## monoclinic Cs3PS2Se [Cm, #8], Cm order with 67% unlike pairs
PBEsol results
theoretical E_gap: 2.14 eV

## La2CCl2 [P-3m1]
HISS results
theoretical E_gap: 1.40 eV

## NaBrF6 [R-3m]
DD-r2SCANH results
theoretical min. direct gap: 7.600 eV

## monoclinic BeHgMgSe3 [Cm, #8]
TM results
remark: doubtful: it includes the strain energy of another functional's geometry
formation enthalpy: -0.68 eV atom⁻¹

## L10 MnGa [P4/mmm], +1% uniaxial strain along [110]
r²SCAN results
remark: not the ground state
electronic density of states near the Fermi level (within about 0.4 eV): 0.788 states/eV per atom
largest local magnetic moment (spin contribution): 2.782 μB

## dhcp aluminium, +2.25% biaxial strain in the (0001) plane
MS2 results
V/N: 16.8 Å3/atom
experiment: unstrained Al (Fm-3m): volume 16.41 Å³/atom (diffraction)

## cubic BaO6Pb2Ti [F-43m, #216]
SevenNet-0 (machine-learned potential) results
lowest zone-center optical phonon frequency (negative if imaginary): -126.2 cm^-1

## C6H6INO [P21], at 1 GPa
r2SCAN+rVV10+SOC results
remark: doubtful
effective mass of electrons: 3.89 m₀

## Pt4Au3 [R3], on the lattice of Pt4Cu3
HSE06 results
theoretical E_gap: 0.00 eV

## rhombohedral AlLaS3 [R-3c, #167]
PET-MAD-S 1.6 (machine-learned potential) results
V/N: 20.5 Å3/atom

## tetragonal Ag2AlBaS4 [I-42m, #121]
PET-MAD-S 1.6 (machine-learned potential) results
remark: without LO-TO splitting
highest-frequency Γ mode without LO–TO splitting: 433 cm^-1

## ZnBeSeTe [P3m1]
HSE06 results
formation enthalpy: -0.64 eV atom⁻¹

## Cu2Sb-type manganese aluminum germanide [P4/nmm, #129], +1% uniaxial strain along [100]
optB88-vdW results
electronic density of states near the Fermi level (within about 0.2 eV): 0.544 states/eV per atom
near-EF spin polarization: -53.88 %
largest local magnetic moment (spin contribution): 1.734 μB
experiment: unstrained MnAlGe (P4/nmm): ordered moment 1.4 μB (powder, for Mn, neutron diffraction)

## Sc6MgZnO2 [Fm-3m], -0.8% biaxial strain in the (110) plane
PBEsol results
theoretical E_gap: 0.00 eV

## orthorhombic ordered GdCuAl0.5Ga2.5 [Amm2, #38]
PBEsol results
ρ: 7.733 g/cm³
average nearest-neighbour interatomic distance: 2.501 Å
cell parameter a: 5.821 Å
lattice constant b: 5.819 Å
c-axis length: 10.36 Å
avg. 1NN shell distance (Gd site): 3.241 Å

## tetragonal C2CaCoOs [I-4m2, #119]
HSE06 results
formation enthalpy: 0.24 eV atom⁻¹

## monoclinic Ge5SSe5 [Cm, #8]
LDA results
V/N: 21.8 Å3/atom

## monoclinic Fe4NbTa4V3 [P2/m, #10]
PBEsol results
bulk elastic modulus: 240 GPa

## trigonal CoFe2 [P-3m1, #164], +2.4% biaxial strain in the (0001) plane, other dimensions held
WC results
magnetic moment: 2.30 μ_B/atom

## V8CrMn [C2/m]
MACE-MPA-0 (machine-learned potential) results
shear modulus (VRH average): 62.14 GPa
Hill Young's modulus EH: 169.6 GPa
Poisson's ratio (Voigt–Reuss–Hill average): 0.364
polycrystalline longitudinal elastic wave velocity vl: 6.613 km/s
polycrystalline transverse sound velocity: 3.054 km/s
Debye characteristic temperature from elastic data: 437.6 K

## monoclinic Al5Cu4Ru [C2/m, #12]
HSE06 results
theoretical E_gap: 0.00 eV

## tetragonal V7Zn [I4/mmm, #139]
PBEsol+DMFT results
long-time d-shell moment in the paramagnet (maximum over sites): 0.378 μB
largest instantaneous d-electron local moment: 1.960 μB
mass enhancement factor: 1.374

## rhombohedral I2La2Pb [R-3m, #166], +1% biaxial strain in the (001) plane, other dimensions held
vdW-DF3-opt1 results
theoretical E_gap: 0.31 eV

## triclinic C11H20N2Te3 [P1, #1]
r2SCAN+D3(BJ) results
remark: doubtful
effective mass of electrons: 3.78 m₀

## triclinic C12H18Cd2Cl4N6Te2 [P-1, #2]
r2SCAN+D3(BJ) results
remark: doubtful
effective mass of electrons: 4.98 m₀

## tetragonal ordered Ti3In0.5Ga0.5N [P4/mmm, #123]
LDA results
remark: doubtful: the average over energy may be far from the value at the Fermi level itself, and can even change the other way
electronic density of states near the Fermi level (within about 0.2 eV): 0.974 states/eV per atom

## SnSi5N8 [Pm], +6.75% shear strain between [010] and [001]
MGGAC results
photon energy at which the absorption coefficient reaches 10 μm⁻¹: 5.353 eV
589 nm reflectivity: 11.32 %
n(589 nm): 2.014
k at 589 nm: 0.000
n(193 nm): 2.424
k at 193 nm: 0.320

## trigonal As4B3Ga3P2 [P3m1, #156]
HSE06 results
theoretical min. direct gap: 0.905 eV
reciprocal of the direction-averaged inverse hole effective mass: 0.215 m₀

## zinc-blende Si0.5Sn0.5, +1.5% biaxial strain in the (111) plane, other dimensions held
r²SCAN results
lowest zone-center optical phonon frequency (negative if imaginary): 336.7 cm^-1

## trigonal CuP2Te6Y [P-31c, #163]
r2SCAN+D3(BJ) results
reciprocal of the direction-averaged inverse hole effective mass: 0.833 m₀

## PuAl3 [Pm-3m]
HSE06 results
remark: doubtful: the cells may be in different spin or electronic states, so their differences needn't come from the stated change
electronic density of states near the Fermi level (within about 0.4 eV): 0.543 states/eV per atom

## hexagonal AgCN (silver(I) cyanide) [P6mm, #183]
HSE06+D3 results
theoretical min. direct gap: 4.230 eV
reciprocal of the direction-averaged inverse hole effective mass: 1.299 m₀
median of the optical transition energies: 8.733 eV